Q: What does Vashishta (force field) give for coesite (SiO2)?
A: The mean atomic volume is 11.8 Å3/atom.
Measurements on SiO2 (C2/c) find a volume of 11.39 Å³/atom (diffraction).

Q: What does PET-OMAD-S (machine-learned potential) give for ordered Cs0.5Li0.5PbBr3 in No. 123?
A: The frequency of the lowest Γ-point optical mode (negative values denote imaginary frequencies) is -159.9 cm^-1.

Task: estimate the DFT (PBE) result for LiGaAsCl in I212121 (at 3 GPa).
Answer: distance from arsenic to the furthest atom in its first coordination sphere 2.573 Å and relative volume change -9.175 %

Q: What does DFT (PBEsol) give for intermetallic Fe2PtNi in No. 65 (+3% biaxial strain in the (010) plane)?
A: The distance from iron to the furthest atom in its first coordination sphere is 2.686 Å and the strain component in the direction normal to (010) is -3.013 %.

Task: estimate the PET-OMat-S (machine-learned potential) result for CdGa2S4 in Fd-3m (remark: without LO-TO splitting).
Answer: ω_max(Γ) 371 cm^-1
As measured, CdGa2S4 (I-4) has a highest zone-centre phonon of 367 cm⁻¹ (infrared reflectivity).

Q: What does DFT (PBEsol) give for the indium gallium aluminum antimonide InGaAlSb3 in No. 44 (+1% biaxial strain in the (100) plane) (remark: without LO-TO splitting)?
A: The ω_max(Γ) is 312 cm^-1.

Q: What does DFT (PBEsol) give for the rubidium indium copper chloride Rb2InCuCl6 in No. 225 (-1.2% biaxial strain in the (001) plane)?
A: The mean atomic volume is 24.9 Å3/atom.

Q: What does DFT (PBE) give for the nickel gallium germanide Ni2Ga3Ge in No. 227?
A: The magnetic moment per atom is 0.00 Bohr magnetons per atom.

Q: What does MACE-MPA-0 (machine-learned potential) give for GdGa2AlO6 in R3?
A: The mean atomic volume is 10.7 Å3/atom.

Q: What does r2SCAN meta-GGA give for WTi3O8 in C2/m?
A: The formation enthalpy is -3.01 eV per atom.

Task: estimate the DFT (PBEsol) result for cubic PbZrO3 in Pm-3m (on the lattice of BaZrO3).
Answer: mean nearest-neighbour (NN) spacing 2.269 Å and average distance from the Pb site to its 12 nearest neighbors 2.963 Å

Task: estimate the PBE+D3(BJ) result for Mo2S3Se in P3m1 (+1% uniaxial strain along [11-20]) (remark: without LO-TO splitting).
Answer: ω_max(Γ) 460 cm^-1